DFT results

1. Ga2TeSe (space group No. 156), biaxially strained by -1.6% in the (0001) plane: HSE06@PBE calculated E_gap 1.33 eV; vs observed: GaTe0.5Se0.5 (alloy, monoclinic, C2/m): band gap 1.8 eV (nanostructure, photoluminescence)
2. Ge3Si (space group No. 187): PBE (remark: doubtful: the gap is so narrow that the bands may be crossed or inverted) calculated E_gap 0.14 eV
3. rock-salt NdSe: AM05+SOC calculated E_gap 0.00 eV; vs observed: band gap 0 eV (NaCl type, metallic, no gap)
4. InGaAs2 (space group P-4m2), on the lattice of InGaSb2: LAK calculated E_gap 0.00 eV; vs observed: unstrained Ga0.5In0.5As (alloy, F-43m): band gap 0.81 eV
5. Ta2O5 (space group Pbam), +2.4% biaxial strain in the (010) plane: HSE06@PBE calculated E_gap 4.78 eV; vs observed: unstrained Ta2O5 (phase not stated): band gap 3.9 eV
6. HfZrO4 (space group P-4m2), +1.6% uniaxial strain along [001], other dimensions held: HSE06@PBE calculated E_gap 6.31 eV
7. Ge2TeSe (space group No. 26), +2.4% (001) biaxial strain, out-of-plane dimension fixed: LDA calculated E_gap 0.55 eV
8. La2PbSnO6 (space group No. 123): vdW-DF-C09 calculated E_gap 0.00 eV
9. Y2PF3 (space group No. 65), at 4 GPa: HSE06@PBE calculated E_gap 1.80 eV
10. BaCaZr2O6 (space group P4/mmm): LDA calculated E_gap 3.13 eV
11. WNi (space group P4/mmm): r²SCAN+rVV10 calculated E_gap 0.00 eV
12. BiVSe4 (space group No. 65): PW91 calculated E_gap 0.00 eV
13. Pb2ZrSnO6 (space group No. 123): HSE06@PBE calculated E_gap 3.53 eV
14. Fe3Co4Pt (space group No. 139): RPBE calculated E_gap 0.00 eV
15. HfZrGe2O8 (space group No. 82), biaxially strained by +2% in the (100) plane: HSE06@PBE calculated E_gap 5.65 eV
16. WMoS4 (space group No. 12): r²SCAN+rVV10 calculated E_gap 0.90 eV; vs observed: WMoS4 (alloy, P63/mmc): band gap 1.4 eV (photoluminescence at ambient conditions)
17. Na2Si2O5 (space group P4/mmm), -0.5% biaxial strain in the (100) plane: LDA calculated E_gap 1.39 eV
18. GeBi2Sb2Te7 (space group P-3m1): HSE06 (remark: doubtful: the step to a band edge, which was taken from another method's bands, may not hold here) calculated E_gap 0.49 eV
19. chalcopyrite CuGaTe2 (space group I-42d), +0.8% biaxial strain in the (001) plane: r²SCAN+D3(BJ)-ATM calculated E_gap 0.74 eV; vs observed: unstrained CuGaTe2 (chalcopyrite, I-42d): band gap 1.18 eV
20. Na2CaOF2 (space group P4/mmm), +1% biaxial strain in the (001) plane: GW (G0W0@PBEsol) calculated E_gap 4.63 eV
21. Pb2SnTiO6 (space group No. 99), +2% (001) biaxial strain, out-of-plane dimension fixed: HSEsol calculated E_gap 3.30 eV
22. MoRuSi (space group No. 216), constrained to the MoCoSi lattice: r2SCAN calculated E_gap 0.00 eV
23. PtPdSe2S2, sheet, +1.5% uniaxial strain along a shortest lattice vector, other dimensions held: PW91 calculated E_gap 1.19 eV
24. Li2TaNbO6 (space group R3): HSE06@PBE calculated E_gap 5.54 eV
25. PbGe2Te3 (space group P-3m1): PW91 calculated E_gap 0.55 eV
26. Ge5Si3 (space group P3m1), +3% biaxial strain in the (0001) plane, other dimensions held: GFN1-xTB (tight binding) calculated E_gap 0.29 eV
27. CdTiPAs (space group No. 160), biaxially strained by +2% in the (0001) plane: GW (G0W0@PBE) calculated E_gap 1.37 eV
28. Ge5C7 (space group No. 156), biaxially strained by -2% in the (0001) plane: r²SCAN+SOC calculated E_gap 0.00 eV
29. Re4As6S3 (space group No. 160): PBEsol calculated E_gap 0.00 eV
30. KBiSn2O6 (space group No. 123): PBE0 calculated E_gap 4.07 eV
31. PtNiGeSi (space group No. 11), under +6.75% shear between [001] and [010]: PBE calculated E_gap 0.00 eV
32. InAlSb2 (space group P3m1): HSE06@PBE calculated E_gap 1.09 eV